First-principles data

Li$_{3}$Co$_{2}$(PO$_{4}$)(P$_{2}$O$_{7}$) (P1)
functional: r2SCAN+U
density: 2.95 g/cm³
energy above competing phases: 34 meV/atom

K2OsTaO6 (Fm-3m)
functional: r²SCAN
formation energy: -2.2 eV per atom

Ru$_{2}$SnGe$_{2}$ (P$\bar{4}$c2)
functional: r²SCAN
volume: 17 Å³ per atom

Ta$_{2}$RhIrSn$_{2}$ (P$\bar{4}$m2)
functional: HSE
theoretical least direct gap: 1.71 eV

ZrNbW (Imma)
functional: GGA-PBE
theoretical band gap: 0.0 eV

CaCd$_{2}$P$_{2}$ (P$\bar{3}$m1)
functional: HSEsol
volume: 22 Å³ per atom
experiment: volume 22.28 Å³/atom (diffraction)

CsK2Au3Sb2 (R-3m)
functional: r2SCAN+rVV10
formation energy: -0.5 eV per atom

SnGe2As2 (P-3m1)
functional: r²SCAN
density: 5.15 g/cm³
energy above competing phases: 47 meV/atom
cohesive energy: 3.36 eV/atom
states at Fermi level: 0.008 per eV per atom

NaVF3 (Fddd)
functional: r2SCAN+rVV10
formation energy: -3.0 eV per atom

PbZnInF$_{7}$ (P1)
functional: HSE
formation energy: -2.5 eV per atom

V$_{2}$Tc$_{2}$O$_{9}$ (C2/m)
functional: r2SCAN+U
magnetic moment: 0.0 μB per atom

smithsonite (ZnCO3) (R-3c)
functional: r²SCAN
formation energy: -1.6 eV per atom
experiment: formation enthalpy -194.2 kcal/mol (precipitated)

Mg3Sn2P4Te (P1)
functional: r2SCAN with spin-orbit coupling
band gap with spin-orbit coupling in r2SCAN: 1.68 eV

CsSbBr6 (F-43m)
functional: r²SCAN
formation energy: -0.9 eV per atom

HgTe (C2/c)
functional: r²SCAN
density: 8.24 g/cm³
energy above competing phases: 43 meV/atom
cohesive energy: 1.52 eV/atom
experiment: HgTe (F-43m): density 8.17 g/cm³, cohesive energy 1.6 eV per atom (298 K)

Cs$_{2}$Mn$_{7}$As$_{4}$Te$_{2}$ (Pmm2)
functional: r2SCAN+rVV10
magnetic moment: 0.3 μB per atom